First-principles data

formula  symmetry  functional  shear modulus G [GPa]  Young's modulus E [GPa]  expt.
sodium lithium aluminum telluride Na2LiAl13Te20  P1  r2SCAN  14  33  -
Be3SiO  C2/c  r²SCAN+rVV10  64  157  -
ruthenium tantalum oxide RuTaO4  I4_1md  r2SCAN  100  264  -
Na4O(OH)2  I4/mmm  r²SCAN+rVV10  12  29  -
barium rhodium antimonide BaRh2Sb2  Pnma  r²SCAN+rVV10  38  95  -
thallium tungsten oxide Tl2W2O7  P2_1/c  r2SCAN  26  69  -
MgSi2O5  P2/c  r2SCAN  58  142  -
nickel vanadium oxide Ni3V2O8  R-3m  r²SCAN+U  69  179  -
Ni26Pt5AuGe29Si2B  Pm  r2SCAN  69  179  -
MgF2  I41/amd  PBEsol  31  82  MgF2 (P42/mnm): shear modulus = 54.5 GPa (polycrystal), Young's modulus = 114 GPa (298 K, Irtran 1)
AsON  Pmn2_1  r²SCAN+rVV10  57  143  -
La-Ni-Ir compound LaNi2Ir3  Amm2  r2SCAN  79  210  -
Fe-Ir compound FeIr4  I4/m  r2SCAN  177  449  -
magnesium tin nitride MgSnN2  P3m1  r²SCAN+rVV10  55  149  -
BaCu4AsS2  P4/mmm  r2SCAN  34  89  -
Zr6RuTe2  P-62m  r2SCAN  62  159  -
Rb3Ga6Ge7As4  F-43m  r²SCAN+rVV10  37  89  -
Ti-Ag-Cd compound Ti2AgCd  P4mm  r2SCAN  42  112  -
manganese titanium oxide MnTiO4  P2_1/m  r²SCAN+U  68  175  -
BaSrPtGaO2  P4/nmm  r2SCAN  39  102  -
wurtzite LiF  -  r2SCAN  22  58  LiF (Fm-3m): shear modulus = 49.1 GPa (298 K, ultrasonic pulse superposition), Young's modulus = 91 GPa
lithium mercury aluminum sulfide Li2HgAl2S5  C2  r2SCAN  22  58  -
Li6Hg3Al4SiS14  P3  r2SCAN  20  53  -
V-Fe-Co-Pd compound VFe2Co3Pd6  P4/mmm  r2SCAN  79  207  -
magnesium zinc beryllium selenide MgZnBe2Se4  Pc  r²SCAN+rVV10  34  87  -
Nb3Sb4Te3  Im-3m  r2SCAN  31  83  -
titanium molybdenum nitride TiMoN2  R-3m  r2SCAN  154  399  -
tungsten platinum carbide W3PtC2  P-6m2  r2SCAN  202  510  -
Li4Sc3Zr7Ir8Cu3Sn6Sb4  P2  r2SCAN  68  174  -
magnesium beryllium phosphide MgBe2P2  P-3m1  r2SCAN  64  157  -
Ba3MgO4  R-3c  r2SCAN  32  84  -
strontium niobium oxide SrNb3O6  P-6  r2SCAN  52  133  -